First-principles data

Experiment gives unstrained Zn2InGaO5 (P63/mmc) an electron mass of 0.2 m_e (Seebeck coefficient against carrier density). GLLB-SC predicts that Zn2InGaO5 [P63/mmc] (+3% biaxial strain in the (0001) plane) has a CBM effective mass of 0.26 m0.